{"compound": "Pb3CdSe4", "space_group": "Amm2", "system": "at 1 GPa", "method": "LDA", "volume [Å³/atom]": 25.0}
{"compound": "CuAgSc2S3Te", "space_group": "Cm", "method": "PBEsol", "volume [Å³/atom]": 23.5}
{"compound": "InBPSb", "space_group": "P3m1", "system": "-3.6% uniaxial strain along [1-100]", "method": "MACE-MPA-0 (machine-learned potential)", "volume [Å³/atom]": 22.0}
{"compound": "CaZnSiGeN4", "space_group": "I-4", "method": "HSE06", "volume [Å³/atom]": 11.9}
{"compound": "AuInS2", "space_group": "P4_2/m", "method": "CHGNet 0.3.0 (machine-learned potential)", "volume [Å³/atom]": 30.4}
{"compound": "La2NiO4", "space_group": "I4/mmm", "method": "r2SCAN", "volume [Å³/atom]": 13.5, "measured": "volume = 13.52 Å³/atom (diffraction)"}
{"compound": "BaCr2O5", "space_group": "Pmmn", "system": "+1.5% uniaxial strain along [001]", "method": "r2SCAN+rVV10", "volume [Å³/atom]": 13.8}
{"compound": "PbSb2O6", "space_group": "P-31m", "method": "SevenNet-l3i5 (machine-learned potential)", "volume [Å³/atom]": 15.3, "measured": "volume = 14.54 Å³/atom (diffraction)"}
{"compound": "Ta3Cu5", "space_group": "P4/mmm", "method": "MACE-MPA-0 (machine-learned potential)", "volume [Å³/atom]": 14.3}
{"compound": "Hf5Ni3", "space_group": "P4/mmm", "method": "PET-OMat-S (machine-learned potential)", "volume [Å³/atom]": 17.5}
{"compound": "NaVF3", "space_group": "Imma", "method": "N12", "volume [Å³/atom]": 12.1}
{"compound": "Cu2TeI6", "space_group": "R-3", "method": "HSE06+D3", "volume [Å³/atom]": 37.3}